compound  space group  case  method  remark  top optical phonon [cm-1]  experiment
ErFeNiSi2  I-4m2  -  MACE-MPA-0 (machine-learned potential)  without LO-TO splitting  365  -
wurtzite indium(III) nitride  #186  biaxially strained by +1.5% in the (0001) plane  PBE+D3  without LO-TO splitting  538  InN (F-43m): highest zone-centre phonon 457 cm⁻¹ (film, Raman scattering)
WMoN2  P-3m1  -  DFT (PBEsol)  without LO-TO splitting  633  -
ordered WSe1.5S0.5  -  free-standing 2D crystal  PET-MAD-S 1.6 (machine-learned potential)  without LO-TO splitting  380  -
WMo2  #164  biaxially strained by +2.4% in the (0001) plane  PET-OMat-S (machine-learned potential)  without LO-TO splitting  213  -
PtGeSeTe  R3m  -  MACE-MPA-0 (machine-learned potential)  without LO-TO splitting  149  -
rock salt zirconium mononitride  -  +1.5% [001] uniaxial strain, lateral dimensions fixed  DFT (PBEsol)  without LO-TO splitting  499  -
LaRu3Sn2  #191  -  PET-OMat-S (machine-learned potential)  without LO-TO splitting  255  -
Ge3Bi2Se3Te3  #12  -  SevenNet-l3i5 (machine-learned potential)  without LO-TO splitting  139  -
Bi2FeAlO6  #146  -  MACE-MPA-0 (machine-learned potential)  without LO-TO splitting  616  -
zinc blende gallium bismuthide  -  biaxially strained by -3% in the (110) plane  DFT (PBE)  without LO-TO splitting  181  -
zinc silicon nitride  #156  biaxially strained by +2.25% in the (0001) plane  MACE-MPA-0 (machine-learned potential)  without LO-TO splitting  939  -